Simulation summary

crystal	space group	observed	theory	volume [Å³/atom]
perovskite MgGeO3	Pnma	MgGeO3 (C2/c): volume = 10.88 Å³/atom (293 K, diffraction)	r²SCAN	9
HfSnTi2O8	C2	-	GGA-PBE	11